Calculated properties

## Zn2ZrTiTe6 (zinc zirconium titanium telluride) in C2/m, no. 12
r2SCAN+rVV10 results
density: 5.68 g/cm³
energy above competing phases: 120 meV/atom
cohesive energy: 3.59 eV/atom
states at Fermi level: 0.07 per eV per atom

## HHfO in P4/nmm, no. 129
r2SCAN+rVV10 results
volume: 10.0 Å³/atom

## LaCu5Si (lanthanum copper silicide) in P2_1/m, no. 11
DFT (r2SCAN) results
volume: 15.7 Å³/atom

## Ti2V3P5 (titanium vanadium phosphide) in P-6m2, no. 187
r2SCAN+rVV10 results
density: 4.57 g/cm³
energy above competing phases: 23 meV/atom
cohesive energy: 5.31 eV/atom
states at Fermi level: 0.35 per eV per atom

## RbAuCl3 in I4/mmm
HSEsol results
energy of formation: -1.09 eV/atom

## LiGaI4 (lithium gallium iodide) in P2_1/c, no. 14
r2SCAN+rVV10 results
net moment: 0.00 μB/atom

## Mg3ScAlN4 (magnesium scandium aluminum nitride) in P6_3mc, no. 186
DFT (r2SCAN) results
density: 3.26 g/cm³
cohesive energy: 4.78 eV/atom

## In5SnBi3 in P-43m, (210) surface
r2SCAN+rVV10 results
work function: 4.09 eV

## B1 AsSc
r2SCAN+rVV10 results
net moment: 0.00 μB/atom

## Sr2LaO3 in R-3m
DFT (r2SCAN) results
energy of formation: -2.95 eV/atom

## Mg2N3P in Cmc2_1, no. 36
DFT (r2SCAN) results
bulk modulus: 162 GPa

## Fe7Co3Al10 intermetallic in P2/m, no. 10
DFT-PBEsol results
bulk modulus: 191 GPa

## ZnNbN (zinc niobium nitride) in P3m1, no. 156, no spin
DFT (r2SCAN) results
energy of formation: -0.75 eV/atom

## LaGa3O6 (lanthanum gallium oxide) in Pna2_1, no. 33
r2SCAN+rVV10 results
energy of formation: -2.50 eV/atom

## CoGe7 in P-1
DFT (r2SCAN) results
largest atomic moment: 1.07 μB
magnetisation: 0.00 T
size of the spin polarisation at Fermi level: 0.00 %
lead of parallel spins over the best other order: -20 meV per magnetic atom

## ThCo2Si2 (thorium cobalt silicide) in I4/mmm, no. 139
r2SCAN+Gutzwiller results
mass enhancement by the Gutzwiller approximation: 1.14
root-mean-square local moment along one axis by the Gutzwiller approximation, on the most magnetic site: 1.28 μB

## Al6O35Sm6Sr9Tc4 in Immm, no. 71
DFT (r2SCAN) results
density: 6.39 g/cm³

## BeC4FeN4S4 in P2/m, no. 10
hybrid DFT (HSE06) results
calculated band gap: 2.82 eV

## Fe4Ga2O9 (iron gallium oxide) in C2/m, no. 12
r2SCAN+U results
lead of parallel spins over the best other order: -135 meV per magnetic atom

## Nb5Pd in Cmmm
DFT (r2SCAN) results
net moment: 0.00 μB/atom

## AlCr3Fe5NNi3O15 in Cm, no. 8
DFT (r2SCAN) results
energy of formation: -1.84 eV/atom

## MoMnRh6 intermetallic in P-6m2, no. 187, (10-10)-oriented surface
r2SCAN+rVV10 results
surface energy: 2.81 J/m2

## FeNi2Sn3 intermetallic in Cmmm, no. 65
DFT (r2SCAN) results
energy of formation: -0.04 eV/atom

## MnP-type GePt(011) surface
DFT (r2SCAN) results
work function: 4.80 eV

## BiAl2Se5 (bismuth aluminum selenide) in C2/m, no. 12
r2SCAN+rVV10 results
energy of formation: -0.63 eV/atom

## Li9Al13Cr6O30 (lithium aluminum chromium oxide) in P2/m, no. 10
r2SCAN+U results
shear modulus: 78 GPa
Young's modulus: 202 GPa

## SrScZrN3 (strontium scandium zirconium nitride) in I4mm, no. 107
DFT (r2SCAN) results
volume: 15.4 Å³/atom

## LiGaS2 (lithium gallium sulfide) in Pca2_1, no. 29, (110)-oriented surface
DFT (r2SCAN) results
surface energy: 0.56 J/m2

## KFeO2 (potassium iron oxide) in Pna2_1, no. 33
hybrid DFT (HSE06) results
volume: 16.2 Å³/atom
experimental value: KFeO2 (Pbca): volume 15.55 Å³/atom (diffraction)

## AgFeBr4 in P-42c
r2SCAN+U+rVV10 results
volume: 31.3 Å³/atom

## Co2NiIn7 intermetallic in I4/mmm, no. 139
DFT (r2SCAN) results
volume: 19.7 Å³/atom

## FeRhAl2 in P4/mmm
DFT (r2SCAN) results
bulk modulus: 156 GPa